According to PBE, HoTi2B6 in P6/mmm has an atomic volume of 9.6 Å³ per atom. At the r2SCAN level, RbScO2 in P63/mmc (no spin) shows an atomic volume of 14.6 Å³ per atom. In experiments on RbScO2 (P63/mmc), the volume is 14.63 Å³/atom (diffraction). At the r2SCAN level, alpha-W2C in P-3m1 shows an atomic volume of 12.5 Å³ per atom. At the r2SCAN level, FeBe3 in I4/mmm shows an atomic volume of 8.5 Å³ per atom. According to r2SCAN, TbErCl6 in P-3 has an atomic volume of 24.1 Å³ per atom. At the r2SCAN+rVV10 level, BiCuI4 in Imma shows an atomic volume of 36.8 Å³ per atom. At the r2SCAN level, CuNi2(HPO4)2(OH)2 in P2_1/c shows an atomic volume of 9.4 Å³ per atom. According to r2SCAN, MnGeTe3 in R-3 has an atomic volume of 29.7 Å³ per atom. According to r2SCAN, U5Si2P2 in Cmce has an atomic volume of 22.7 Å³ per atom. At the r2SCAN level, Mn2RuPt in I4/mmm shows an atomic volume of 13.8 Å³ per atom. At the HSE06 level, half-Heusler LiMgSb shows an atomic volume of 24.2 Å³ per atom. At the r2SCAN level, MnFeCoAs in F-43m shows an atomic volume of 11.5 Å³ per atom. At the optB86b-vdW level, NbSeS in P-6m2 shows an atomic volume of 20.1 Å³ per atom. At the r2SCAN+rVV10 level, RbAu2Br6Cl in Cc shows an atomic volume of 30.8 Å³ per atom. According to r2SCAN, SrRuRhAs2 in I-4m2 has an atomic volume of 20.1 Å³ per atom. According to r2SCAN, Eu(N3)F in Cmcm has an atomic volume of 16.2 Å³ per atom.